{"compound": "HgCuTa2O6", "space_group": "R32, #155", "method": "MACE-MPA-0 (machine-learned potential)", "G_Hill [GPa]": 50.48, "modulus of elasticity (Hill average) [GPa]": 134.7, "c11 [GPa]": 204.9, "c12 [GPa]": 74.24, "c13 [GPa]": 109.2, "c33 [GPa]": 238.8}
{"compound": "NbAlN2", "space_group": "P-6", "method": "SevenNet-l3i5 (machine-learned potential)", "G_Hill [GPa]": 83.43, "modulus of elasticity (Hill average) [GPa]": 222.2, "c11 [GPa]": 322.9, "c12 [GPa]": 179.6, "c13 [GPa]": 130.3, "c33 [GPa]": 460.6}
{"compound": "LaSe (lanthanum monoselenide)", "space_group": "Fm-3m, #225", "system": "at the lattice parameters of LaS", "method": "CHGNet 0.3.0 (machine-learned potential)", "G_Hill [GPa]": 17.44, "modulus of elasticity (Hill average) [GPa]": 49.76, "c11 [GPa]": 211.8, "c12 [GPa]": 63.58, "c44 [GPa]": 2.34, "Voigt-Reuss-Hill Poisson ratio ν_VRH": 0.427}
{"compound": "SnSi5N8", "space_group": "R-3m", "method": "PET-OMat-S (machine-learned potential)", "G_Hill [GPa]": 205.2, "modulus of elasticity (Hill average) [GPa]": 484.5, "c11 [GPa]": 560.1, "c12 [GPa]": 124.7, "c13 [GPa]": 83.95, "c33 [GPa]": 569.5}
{"compound": "hexagonal WO3", "space_group": "P6/mmm", "method": "PBE", "G_Hill [GPa]": 112.9, "modulus of elasticity (Hill average) [GPa]": 279.5, "c11 [GPa]": 373.5, "c12 [GPa]": 87.66, "c13 [GPa]": 30.98}
{"compound": "Mo2Zr2TiN5", "space_group": "R-3m, #166", "method": "MACE-MPA-0 (machine-learned potential)", "G_Hill [GPa]": 90.87, "modulus of elasticity (Hill average) [GPa]": 242.6, "c11 [GPa]": 345.7, "c12 [GPa]": 174.4, "c13 [GPa]": 208.4, "c33 [GPa]": 328.7}
{"compound": "ordered Cd0.5Zn0.5Te", "space_group": "P3m1, #156", "method": "PET-OMAD-S (machine-learned potential)", "G_Hill [GPa]": 16.92, "modulus of elasticity (Hill average) [GPa]": 44.89, "c11 [GPa]": 64.42, "c12 [GPa]": 32.82, "c13 [GPa]": 28.03, "c33 [GPa]": 82.20}
{"compound": "ordered CdS0.5Se0.5", "space_group": "P3m1, #156", "system": "at the lattice parameters of Hg2SSe", "method": "r²SCAN", "G_Hill [GPa]": 16.78, "modulus of elasticity (Hill average) [GPa]": 45.19, "c11 [GPa]": 72.94, "c12 [GPa]": 40.24, "c13 [GPa]": 33.42}
{"compound": "HgZnS2", "space_group": "P3m1", "method": "SevenNet-0 (machine-learned potential)", "G_Hill [GPa]": 17.83, "modulus of elasticity (Hill average) [GPa]": 48.30, "c11 [GPa]": 79.04, "c12 [GPa]": 45.18, "c13 [GPa]": 37.95, "c33 [GPa]": 98.08}
{"compound": "PdCo3", "space_group": "P-6m2", "method": "PET-OMat-S (machine-learned potential)", "G_Hill [GPa]": 81.92, "modulus of elasticity (Hill average) [GPa]": 213.2, "c11 [GPa]": 302.5, "c12 [GPa]": 135.8, "c13 [GPa]": 103.7, "c33 [GPa]": 318.7}
{"compound": "wurtzite AlAs", "space_group": "P63mc", "method": "MACE-MPA-0 (machine-learned potential)", "G_Hill [GPa]": 34.47, "modulus of elasticity (Hill average) [GPa]": 91.18, "c11 [GPa]": 132.6, "c12 [GPa]": 66.16, "c13 [GPa]": 53.10, "c33 [GPa]": 161.3, "measured": "AlAs (F-43m): shear modulus 44 GPa, Young's modulus 116 GPa"}
{"compound": "ScMn2AlAs", "space_group": "I4mm", "method": "SevenNet-0 (machine-learned potential)", "G_Hill [GPa]": 21.44, "modulus of elasticity (Hill average) [GPa]": 59.26, "c11 [GPa]": 100.2, "c12 [GPa]": 88.66, "c13 [GPa]": 61.35, "c33 [GPa]": 128.3}
{"compound": "B2 AlRh", "space_group": "Pm-3m, #221", "method": "PBEsol", "G_Hill [GPa]": 96.05, "modulus of elasticity (Hill average) [GPa]": 249.9, "c11 [GPa]": 305.6, "c12 [GPa]": 160.7, "c44 [GPa]": 116.0, "directionally averaged bare plasma frequency [eV]": 4.913}
{"compound": "ordered GaTe0.5Se0.5", "space_group": "R3m, #160", "method": "PBE+D3(BJ)", "G_Hill [GPa]": 18.84, "modulus of elasticity (Hill average) [GPa]": 46.53, "c11 [GPa]": 80.50, "c12 [GPa]": 20.19, "c13 [GPa]": 12.38}
{"compound": "ordered Ta0.5Nb0.5Al3", "space_group": "C2/m, #12", "method": "MACE-MPA-0 (machine-learned potential)", "G_Hill [GPa]": 116.4, "modulus of elasticity (Hill average) [GPa]": 281.3, "Voigt-Reuss-Hill Poisson ratio ν_VRH": 0.208, "aggregate compressional wave velocity VP [km/s]": 7.321, "vt (polycrystal) [km/s]": 4.444, "Debye temperature from elastic constants [K]": 588.3}
{"compound": "PbHf2SiO8", "space_group": "Imm2, #44", "method": "PET-OMat-S (machine-learned potential)", "G_Hill [GPa]": 75.58, "modulus of elasticity (Hill average) [GPa]": 199.8, "Voigt-Reuss-Hill Poisson ratio ν_VRH": 0.322, "aggregate compressional wave velocity VP [km/s]": 5.871, "vt (polycrystal) [km/s]": 3.008, "Debye temperature from elastic constants [K]": 439.0}
{"compound": "HfPtS2Se2", "space_group": "P2/m, #10", "method": "MACE-MPA-0+D3(BJ) (machine-learned potential)", "G_Hill [GPa]": 18.67, "modulus of elasticity (Hill average) [GPa]": 49.06, "Voigt-Reuss-Hill Poisson ratio ν_VRH": 0.314}
{"compound": "AuNi3Sn4", "space_group": "P2/m, #10", "method": "SevenNet-l3i5 (machine-learned potential)", "G_Hill [GPa]": 26.22, "modulus of elasticity (Hill average) [GPa]": 72.53, "Voigt-Reuss-Hill Poisson ratio ν_VRH": 0.383, "aggregate compressional wave velocity VP [km/s]": 3.850, "vt (polycrystal) [km/s]": 1.675, "Debye temperature from elastic constants [K]": 211.7}
{"compound": "zinc-blende GaAs", "space_group": "F-43m", "method": "PBE+D3(BJ)", "G_Hill [GPa]": 42.37, "modulus of elasticity (Hill average) [GPa]": 105.1, "c11 [GPa]": 106.3, "c12 [GPa]": 48.01, "c44 [GPa]": 54.43, "measured": "shear modulus 47 GPa (polycrystal, 298 K), Young's modulus 116 GPa, C11 118.1 GPa (zincblende, single crystal, pure), C12 53.4 GPa (zincblende), C44 59.44 GPa (single crystal, 300 K)"}
{"compound": "ordered Si0.5Ge0.5", "space_group": "Imm2, #44", "method": "PBE", "G_Hill [GPa]": 41.70, "modulus of elasticity (Hill average) [GPa]": 103.9, "Voigt-Reuss-Hill Poisson ratio ν_VRH": 0.245, "empirical-model Hv [GPa]": 6.296, "aggregate compressional wave velocity VP [km/s]": 5.877, "vt (polycrystal) [km/s]": 3.414}
{"compound": "CoNbAl6", "space_group": "C2/m, #12", "method": "PET-OMat-S (machine-learned potential)", "G_Hill [GPa]": 63.06, "modulus of elasticity (Hill average) [GPa]": 161.4}
{"compound": "HfTi4V2N7", "space_group": "R3m, #160", "method": "SevenNet-l3i5 (machine-learned potential)", "G_Hill [GPa]": 110.6, "modulus of elasticity (Hill average) [GPa]": 297.4, "c11 [GPa]": 458.2, "c12 [GPa]": 256.3, "c13 [GPa]": 249.5, "c33 [GPa]": 445.8}
{"compound": "In5Al2SbAs6", "space_group": "Imm2, #44", "method": "PET-OMAD-S+D3(BJ) (machine-learned potential)", "G_Hill [GPa]": 25.30, "modulus of elasticity (Hill average) [GPa]": 66.54, "Voigt-Reuss-Hill Poisson ratio ν_VRH": 0.315, "empirical-model Hv [GPa]": 3.821, "aggregate compressional wave velocity VP [km/s]": 4.182, "vt (polycrystal) [km/s]": 2.174}
{"compound": "Zr2PtCu", "space_group": "P4/mmm, #123", "method": "SevenNet-l3i5 (machine-learned potential)", "G_Hill [GPa]": 27.13, "modulus of elasticity (Hill average) [GPa]": 76.14, "c11 [GPa]": 152.3, "c12 [GPa]": 120.2, "c13 [GPa]": 122.8, "c33 [GPa]": 143.4}